Calculated properties

At the r²SCAN level, triclinic PbOs₂O₆ (P1̄, triclinic) shows a volume of 12 Å³/atom. At the r2SCAN+rVV10 level, monoclinic W₂O₃Cl₄ (C2/m, monoclinic) shows a magnetic moment of 0.0 μB/atom. At the r2SCAN+U level, Ba2MnNbO6 (I4/mmm) shows a density of 6.39 g/cm³ and an energy above competing phases of 1 meV/atom. At the r2SCAN+rVV10 level, monoclinic AgFeF₅ (C2/c, monoclinic) shows a formation energy of -2.1 eV/atom. According to r²SCAN, tetragonal BiPO₄ (P4/nbm, tetragonal) has a computed band gap of 2.1 eV. In the lab, BiPO4 (P21/c) shows an optical gap of 3.8 eV (from a Tauc plot for an indirect gap, at an unstated temperature, by diffuse reflectance, on a powder). According to PBE, NaBeSb (P63/mmc) has a formation energy of -0.2 eV/atom. At the r2SCAN+U fit to orders level, tetragonal Tl₂NiCoCl₆ (P4/mmm, tetragonal) (transition: Néel) shows a mean-field Néel temperature by the fit to orders of 383 K, a Curie-Weiss temperature by the fit to orders of -416 K, a magnon bandwidth by the fit to orders of 115 meV and a magnon speed by the fit to orders of 31.1 km/s. At the r2SCAN+rVV10 level, tetragonal Pb₂ZrO₄ (I4/mmm, tetragonal) shows a magnetic moment of 0.0 μB/atom. At the r2SCANh level, tetragonal CuAsS₂ (I4̄2d, tetragonal) shows a computed band gap of 0.8 eV. According to r²SCAN, trigonal BeAl₂O₄ (P3̄m1, trigonal) has a bulk modulus of 226 GPa. When BeAl2O4 (Pnma) is measured, the bulk modulus is 242 GPa. At the r2SCAN+U level, rhombohedral BaMnF₆ (R3̄m, rhombohedral) shows a computed least direct gap of 3.70 eV. At the PBEsol+DMFT at 600 K level, rhombohedral Ag₂ScCrO₄ (R3̄m, rhombohedral) (double counting: following, kelvin: 600) shows a magnetic ions' share of the states at the poorer edge of the gap by DMFT, taken as 0 if there is no gap or a wide band sets it of 29 %.